| Crystal | Space group | System | experiment | Theory | Remark | Result |
|---|---|---|---|---|---|---|
| ZnCd3SSe3 | Amm2, No. 38 | Sb atom occupying a Zn lattice site (Sb_Zn), 1 in 4 | - | BEEF-vdW | - | computed widest DOS gap near the Fermi level EF 0.778 eV; computed occupied-unoccupied gap 0.000 eV |
| CaAg2SnS4 | I-42m | - | - | PBEsol | - | computed widest DOS gap near the Fermi level EF 0.911 eV; computed occupied-unoccupied gap 0.911 eV |
| Ag4SiSe4 | Cm, No. 8 | Pb atom occupying an Ag lattice site (Pb_Ag) (site 2 of 3), 1 in 16 | - | HSE06 | - | computed widest DOS gap near the Fermi level EF 1.082 eV; computed occupied-unoccupied gap 0.000 eV |
| lead tetragermanate | C2, No. 5 | neutral O vacancy (V_O) (site 5 of 5), 28-atom cell | - | HSE06 | - | computed widest DOS gap near the Fermi level EF 3.707 eV; computed occupied-unoccupied gap 3.707 eV |
| SnBi2PbO6 | R-3, No. 148 | neutral Sn-on-Bi antisite (Sn_Bi), 40-atom cell | - | r2SCAN+D3(BJ) | doubtful: the cells may differ in a second way, such as a distortion that only some of them made, so their differences needn't come from the stated change | computed widest DOS gap near the Fermi level EF 2.399 eV |
| triclinic bismuth tantalate | - | Ga atom occupying a Bi lattice site (Ga_Bi) (site 1 of 2), 1 in 4 | undoped BiTaO4 (P-1): band gap 2.77 eV (powder, UV-visible diffuse reflectance) | PBE0 | - | computed widest DOS gap near the Fermi level EF 5.054 eV; computed occupied-unoccupied gap 5.054 eV |
| Sc3GaN4 | Cmmm | - | - | revM06 | - | computed widest DOS gap near the Fermi level EF 3.338 eV; computed occupied-unoccupied gap 3.338 eV |
| Ba2TlNbO6 | R-3 | - | - | r2SCANh | - | computed widest DOS gap near the Fermi level EF 3.526 eV; computed occupied-unoccupied gap 3.526 eV |
| Ba3As2P | P-62m, No. 189 | - | - | HSE06 | - | computed widest DOS gap near the Fermi level EF 0.988 eV; computed occupied-unoccupied gap 0.988 eV |
| Cd6SnSi5P9As3 | P1 | middle pair | - | PBEsol | - | computed widest DOS gap near the Fermi level EF 1.201 eV; computed occupied-unoccupied gap 1.201 eV |
| AlGa2Sb3 | P63mc, No. 186 | - | - | HSE06 | - | computed widest DOS gap near the Fermi level EF 0.936 eV; computed occupied-unoccupied gap 0.936 eV |
| barium hafnium sulfide | R-3c, No. 167 | neutral Ba vacancy (V_Ba), 30-atom cell | - | HSE06 | doubtful: the moment doesn't fit the electron count, so bands are partly filled on this k-mesh | computed widest DOS gap near the Fermi level EF 1.355 eV; computed occupied-unoccupied gap 0.000 eV; M_tot per cell 1 μ_B; largest on-site spin moment 0.229 μ_B |
| silica | Pmma, No. 51 | - | SiO2 (phase not stated): band gap 8.95 eV | DD-RSH-CAM | - | computed widest DOS gap near the Fermi level EF 11.10 eV; computed occupied-unoccupied gap 11.10 eV |
| Tl2TeCl2Br4 | C2/m, No. 12 | - | - | r2SCAN0 | - | computed widest DOS gap near the Fermi level EF 3.630 eV; computed occupied-unoccupied gap 3.630 eV |
| NbLiTe2 | P63/mmc, No. 194 | - | - | DD-r2SCANH | - | computed widest DOS gap near the Fermi level EF 0.856 eV; computed occupied-unoccupied gap 0.856 eV |
| Si6CGe5 | C222, No. 21 | - | - | HSE06 | - | computed widest DOS gap near the Fermi level EF 0.633 eV; computed occupied-unoccupied gap 0.633 eV |
| AlGa7P8 | Cm, No. 8 | B atom occupying a Ga lattice site (B_Ga) (site 2 of 7), 14.3% B | - | HSE06 | - | computed widest DOS gap near the Fermi level EF 1.154 eV; computed occupied-unoccupied gap 1.154 eV |
| In6P5As | C2, No. 5 | neutral In vacancy (V_In) (site 2 of 3), 36-atom cell | - | r2SCAN | - | computed widest DOS gap near the Fermi level EF 0.838 eV; computed occupied-unoccupied gap 0.000 eV |
| Mo2Se3Te | R3m, No. 160 | neutral Mo-on-Te antisite (Mo_Te), 24-atom cell | Mo2Se3Te (alloy, P63/mmc): optical gap 1.42 eV (1 layer, photoluminescence peak) | rev-vdW-DF2 | - | computed widest DOS gap near the Fermi level EF 0.204 eV; computed occupied-unoccupied gap 0.000 eV |
| double perovskite cesium sodium lanthanum chloride | - | neutral Cs vacancy (V_Cs), 30-atom cell | - | HSE06 | doubtful: the cell's symmetry or starting geometry may have kept it from a lower structure | computed widest DOS gap near the Fermi level EF 6.353 eV; computed occupied-unoccupied gap 0.000 eV; largest on-site spin moment 0.070 μ_B |
| SnCdNa2Br6 | R3, No. 146 | neutral Br interstitial (Br_i), 30-atom cell | - | r2SCAN | - | computed widest DOS gap near the Fermi level EF 1.890 eV; computed occupied-unoccupied gap 0.217 eV |
| Al6P3As2Sb | Cm, No. 8 | neutral Al vacancy (V_Al) (site 1 of 6), 36-atom cell | - | r2SCAN | - | computed widest DOS gap near the Fermi level EF 0.315 eV; computed occupied-unoccupied gap 0.315 eV |
| CdAuKSe2 | P-1, No. 2 | neutral Au interstitial (Au_i), 30-atom cell | - | r2SCAN+SOC | - | computed widest DOS gap near the Fermi level EF 1.537 eV; computed occupied-unoccupied gap 0.000 eV |
| Ir2ZnTe4 | I41/amd, No. 141 | - | - | HSE06 | - | computed widest DOS gap near the Fermi level EF 1.085 eV; computed occupied-unoccupied gap 1.085 eV |